Formula, Symmetry, Case, Method, Remark, Computed band gap [eV], experiment
Zr3HfCN3, P4mm, "(110) surface, 9.1-Å-thick slab", HSE06, -, 0.00, -
TaNb3S10, P1, -, evGW0@r2SCAN, -, 1.00, -
Cu2NiRh, R-3m, "(11-20) surface, 3.9-Å-thick slab", HSE06, -, 0.00, -
SnNa4Se4, P-421c, "(001) surface, 3.6-Å-thick slab", PBEsol, -, 1.90, bulk SnNa4Se4 (tetragonal): band gap = 2.17 eV (single crystal)
Sn4NiPd2, R-3m, -, LDA, -, 0.00, -
ScPtSn, P63mc, -, r2SCAN+SOC, -, 0.00, -
HfTiN, P3m1, "(11-20) surface, 15.5 Å film", r2SCAN+SOC, -, 0.00, -
PdZrAs2, P4/nmm, "(100) surface, 5.8 Å film", PBEsol, -, 0.00, -
Al3PdCa2, P63/mmc, -, HSE03, -, 0.00, -
Zn2AuLa3, P4/mmm, -, r²SCAN, -, 0.00, -
Mo2WNb, F-43m, -, HISS, -, 0.00, -
SnAu2, I4/mmm, "(101) surface, 10.2-Å-thick slab", r²SCAN, -, 0.00, -
La2NBi, P4/nmm, "(100) surface, 11.9-Å-thick slab", r²SCAN, doubtful: the gap is so narrow that the bands may be crossed or inverted, 0.08, -
CuCaP2, -, "(100)-oriented film, about 10 Å thick, orientation given in the ordered crystal's axes, with lanthanum in place of the outermost calcium", HSE06, -, 0.00, -
W3MoTe8, Pm, -, HSE06+D3(BJ), -, 0.00, -
Bi2Mg2NaRb, P4mm, -, HSE06, -, 0.65, -
Ni2Ir, I4/mmm, "(001) surface, 5.1-Å-thick slab", HSE06, -, 0.00, -
Ni2PtMo, I4/mmm, "(100) surface, 5.6-Å-thick slab", HSE06, -, 0.00, -
Mg5Zn, R32, "(10-10) surface, 7.7 Å film", HISS, -, 0.00, -
Cr3WV2, Cmmm, "(100) surface, 4.1-Å-thick slab", HSEsol, -, 0.00, -
Cu2O (red copper oxide), Cmcm, -, r2SCAN+D4, -, 0.72, "Cu2O (cuprite, Pn-3m): band gap = 2.1 eV"
Cd3MgSTe3, P3m1, -, PBEsol, -, 0.78, -
AuGaBrI3, P1, -, rev-vdW-DF2, -, 1.85, -
Zn2MgO3, P-3m1, "(10-10) surface, 5.2-Å-thick slab", LDA, -, 0.21, "Zn2MgO3 (alloy, P63mc): band gap = 3.99 eV (film, optical transmission)"